First-principles data

| Compound | Symmetry | Case | Functional | Remark | Result | lab value |
|---|---|---|---|---|---|---|
| Hf3Zr3N8 | No. 44 | neutral vacancy on the hafnium sublattice (V_Hf) (6-fold site), supercell of 28 atoms | r²SCAN | doubtful | total spin magnetic moment of the cell 3.923 Bohr magnetons | - |
| CdZnSb3I | Cc | (010) surface, 10.0 Å film | PET-MAD-S 1.6+D3(BJ) (machine-learned potential) | - | surface formation energy 0.71 J/m² | - |
| Al2GaIn2Sb5(11-20) surface | No. 160 | thickness t = 6.8 Å | PBE | - | calculated lowest direct bandgap 0.439 eV | - |
| Ag5Na3Se4 | No. 215 | - | LAK | - | calculated band gap 0.43 eV | - |
| TiSn2GeSe8 | No. 81 | substitutional gallium impurity at the tin site (Ga_Sn), substitution level 1/4 | LDA | doubtful: the moment doesn't fit the electron count, so bands are partly filled on this k-mesh | total spin magnetic moment of the cell 0.800 Bohr magnetons; highest spin moment of any atom 0.068 Bohr magnetons | - |
| AlGaNP | No. 25 | substitutional cadmium impurity at the gallium site (Cd_Ga), substitution level 1/8 | LDA | - | DOS near EF (about ±0.4 eV) 0.121 states/eV per atom | - |
| graphite (C) | P63/mmc | Li substituting for C (site 1 of 2), 1 in 48 | r²SCAN | doubtful: the moment doesn't fit the electron count, so bands are partly filled on this k-mesh | total spin magnetic moment of the cell 1.249 Bohr magnetons; highest spin moment of any atom 0.194 Bohr magnetons | - |
| AlGa4InN6(010) surface | No. 8 | thickness t = 9.8 Å | PBE | - | calculated band gap 1.62 eV | - |
| AlInAsSb | No. 156 | substitutional tellurium impurity at the antimony site (Te_Sb), substitution level 1/9 | r²SCAN | doubtful | DOS near EF (about ±0.4 eV) 0.124 states/eV per atom | - |
| Ga2AlP3 | No. 119 | neutral vacancy on the phosphorus sublattice (V_P) (next to 4 Ga), pure-element reservoirs, 30-atom supercell | SevenNet-0 (machine-learned potential) | - | defect formation enthalpy ΔHf 2.55 eV | - |
| BiSb2AsSeTe5 | Cm | - | LDA | doubtful: it includes the strain energy of another functional's geometry | mixing enthalpy with respect to Cm BiSb3SeTe5 and Cm BiAs3SeTe5 12.61 meV/atom | - |
| Cd4Se3Te | P3m1 | P substituting for Se (site 1 of 3), under +2.4% of biaxial strain in the (0001) plane, 1 in 12 | PBE | doubtful | total spin magnetic moment of the cell 0.129 Bohr magnetons; highest spin moment of any atom 0.019 Bohr magnetons | - |
| Ga2In2P3As(11-20) surface | No. 160 | thickness t = 10.2 Å | HSE06 | - | VBM depth below vacuum 5.50 eV | - |
| GaInPt | No. 216 | substitutional palladium impurity at the platinum site (Pd_Pt), substitution level 1/8 | PBEsol | - | substitution energy 0.25 eV | - |
| Ni2AuSn | Cmcm | - | PBEsol | - | lowest Γ-point phonon frequency excluding acoustic modes (imaginary reported as negative) 48.41 cm-1 | - |
| Sr4As2O | No. 139 | substitutional calcium impurity at the strontium site (Ca_Sr) (10-fold site), substitution level 1/20 | PBE | - | calculated maximum bandgap in the neighbourhood of the Fermi energy 1.168 eV; calculated E_LUMO − E_HOMO 1.168 eV | - |
| Ga2AsSb | No. 160 | substitutional phosphorus impurity at the antimony site (P_Sb) (site 2 of 2), substitution level 1/8 | PBEsol | - | DOS near EF (about ±0.4 eV) 0.050 states/eV per atom | - |
| CrPI | R3m | - | PBE | - | magnetic moment per atom 0.67 Bohr magnetons per atom | - |
| Pb2SSe | No. 59 | substitutional nitrogen impurity at the selenium site (N_Se), substitution level 1/8 | PBEsol | doubtful: it includes the strain energy of another functional's geometry | substitution energy 3.08 eV | - |
| 3R-MoS2 | No. 160 | - | GW (G0W0 from PBE) | - | calculated band gap 1.12 eV | - |
| AlScMgO4(11-20) surface | No. 160 | thickness t = 4.9 Å | HSE06 | - | calculated lowest direct bandgap 4.721 eV | - |
| Al6P3As2Sb(100) surface | No. 5 | thickness t = 18.0 Å | LAK | - | EA 4.23 eV | - |
| Ti3AlC | Pm-3m | neutral O interstitial, 40-atom cell, from the pure elements | LDA | doubtful: it includes the strain energy of another functional's geometry | defect formation enthalpy ΔHf -4.94 eV | - |
| fluorite-type CoSi2 | Fm-3m | - | revPBE | - | DOS near EF (about ±0.4 eV) 0.350 states/eV per atom | - |
| Sc2Te3 | R-3m | sheet, 1 layer | r²SCAN+rVV10 | - | VBM depth below vacuum 5.53 eV | - |
| AlGaIn3As5 | No. 8 | neutral vacancy on the arsenic sublattice (V_As) (next to 1 Al and 3 In), pure-element reservoirs, 30-atom supercell | r²SCAN | doubtful | defect formation enthalpy ΔHf 2.76 eV | - |
| Sn2STe(010) surface | No. 8 | thickness t = 6.4 Å | LDA | - | calculated lowest direct bandgap 0.335 eV | - |
| chalcopyrite SnCdP2 | - | - | PBE | doubtful: the gap is so narrow that the bands may be inverted | average electron effective mass 0.03 m_0 | electron mass = 0.036 m_e (chalcopyrite, 300 K) |
| Ni | Fm-3m | (111) surface, 16.3 Å film | PBE | - | average nearest-neighbour interatomic distance 2.476 Å; separation of the film's two opposite outermost atomic planes 14.16 Å; minimum interatomic distance 2.465 Å | - |
| TiSi2-type TiGe2 | - | - | PBE | - | unit-cell parameter a 5.071 Å; unit-cell edge length b 8.661 Å; cell length c 8.832 Å; ρ_calc 6.614 g/cm³; average nearest-neighbour interatomic distance 2.642 Å; minimum interatomic distance 2.642 Å | a = 8.611, b = 5.031, c = 8.789 Å (powder XRD, on the paper's own axes), density = 6.69 g/cm³ (TiSi2 type, X-ray) |
| BiCuSCl2 | No. 63 | substitutional tin impurity at the bismuth site (Sn_Bi), doped with 16.7% tin | PBE+D3(BJ) | - | unit-cell parameter a 4.000 Å; unit-cell edge length b 12.39 Å; cell length c 8.530 Å; average distance from the dopant site to its 8 nearest neighbors 2.980 Å; atomic volume change ΔΩ/Ω0 -0.518 % | - |
| Al12Sb3PAs8 | No. 8 | - | r²SCAN | doubtful | average electron effective mass 0.34 m_0 | - |